cubic ReSTe (F-43m, #216), +1.5% biaxial strain parallel to (001) by SevenNet-0 (machine-learned potential) → average volume per atom 23.0 Å³/atom [expt.: unstrained ReSTe (F-43m): volume 21.19 Å³/atom (diffraction)]
zinc blende BP (F-43m, #216), +3% biaxial strain parallel to (001) by PBEsol → lowest q = 0 optical phonon frequency ν_opt (minus sign if imaginary) 770.1 cm⁻¹
SnS2, two-dimensional (2D) nanosheet, uniaxial strain εxx = -1.6%, x ∥ shortest lattice vector by PBEsol → ionisation energy 6.64 eV
CsCl-type CoSi by PBE → magnetization M 0.30 μ_B/atom
hexagonal Nb3Co3Ge2Si (P-62m, #189) by LDA → magnetization M 0.06 μ_B/atom
tetragonal RuNiAl2 (I4/mmm, #139) by PET-OMat-S (machine-learned potential) → average volume per atom 12.8 Å³/atom
orthorhombic MgSiN2 (Pna21), -1.2% uniaxial strain along [010] by PBE+D3(BJ) → average volume per atom 10.5 Å³/atom
orthorhombic ordered Ga0.2Al0.8As (Imm2, #44) by PET-MAD-S 1.6+D3(BJ) (machine-learned potential) → Debye temperature derived from elastic moduli 368.7 K
NbWSe4, two-dimensional (2D) nanosheet, biaxial in-plane strain ε = +1% by PBEsol → E_vac − EF 5.42 eV
ZrSiO4 (P21212) by MS2 → reciprocal of the direction-averaged inverse hole effective mass 1.529 m_e
zinc blende GaP (F-43m, #216) by PBEsol → conduction-band effective mass 0.30 m_e [expt.: electron mass 0.35 m_e (298 K)]
trigonal SnZrS2Se2 (P3m1, #156) by HSE06@PBE → calculated bandgap 1.34 eV
L1₂-ordered Pt3Ag by PET-OMAD-S (machine-learned potential) (remark: without LO-TO splitting) → highest-frequency Γ mode without LO–TO splitting 203 cm⁻¹
MnP-type ZrTe by optB86b-vdW → enthalpy of formation -0.92 eV per atom
Ni3Ag3Sn2 (Pm) by LDA → average volume per atom 14.9 Å³/atom
cubic Mg3SbH3 (Pm-3m, #221) by PET-MAD-S 1.6 (machine-learned potential) → enthalpy of formation 0.22 eV per atom
monoclinic BiNiWO6 (C2/m, #12) by PBE+U → magnetization M 0.18 μ_B/atom
trigonal ordered Sn1.5Ge0.5C (P3m1, #156), under an applied pressure of 6 GPa by r2SCAN → DOS near EF (about ±0.4 eV) 0.186 states/eV per atom
B4N3P (R-3m), +4.5% shear strain between [1-100] and [11-20] by GFN1-xTB (tight binding) → strain energy per atom 11.20 meV/atom, shear stress component 7.306 GPa
tetragonal ordered Cs0.5K0.5GeCl3 (P4/mmm, #123), using the CsRbGe2Cl6 cell parameters by PBEsol → reciprocal of the direction-averaged inverse hole effective mass 0.059 m_e
monoclinic CeCu3GaAl (P2/m, #10), +1.2% biaxial strain parallel to (010) by PET-OMat-S (machine-learned potential) → strain energy per atom 2.315 meV/atom, mean biaxial stress (tension positive) 1.851 GPa
rhombohedral Mn3Au3O8 (R32, #155) by PBE (remark: doubtful) → enthalpy of formation -0.66 eV per atom
Mn2HgSn (Pmmm), +4.5% biaxial strain in the (100) plane by LDA → DOS near EF (about ±0.4 eV) 0.691 states/eV per atom, largest atomic spin magnetic moment 3.932 μ_B
MgHfNb2 (Pmm2), at 8 GPa by PBEsol → volumetric mass density 8.996 g cm⁻³
NiCuAl2 (P4/mmm) by PW91 → average volume per atom 12.7 Å³/atom
hexagonal WHfS2Te2 (P-6m2, #187) by PBE+D3(BJ) → DOS near EF (about ±0.2 eV) 0.476 states/eV per atom
trigonal Mg5ZnO6 (P-3m1, #164) by LDA → calculated Eg^dir 3.736 eV
orthorhombic ordered Ge0.25Si0.75O2 (Immm, #71) by rigid-ion Morse (force field) → incompressibility 295 GPa
BiScO3 (P3m1) by PBE → volumetric mass density 7.271 g cm⁻³, nearest-neighbor distance averaged over all atoms 2.224 angstrom, a-axis length 3.588 angstrom, lattice parameter c 6.186 angstrom, mean distance between the bismuth site and the 6 closest atoms 2.416 angstrom
monoclinic La2YLuO6 (Pm, #6), uniaxial [010] strain of -3.6% by HSE06@PBE → calculated Eg^dir 5.807 eV
AgAlTe2 (I-42d), +1.6% biaxial strain in the (001) plane, other dimensions held by HSE06@PBE → calculated Eg^dir 1.727 eV [expt.: unstrained AgAlTe2 (chalcopyrite, I-42d): band gap 2.35 eV]
NiV2O6 (P-1) by r2SCAN (remark: doubtful: it includes the strain energy of another functional's geometry) → enthalpy of formation -2.24 eV per atom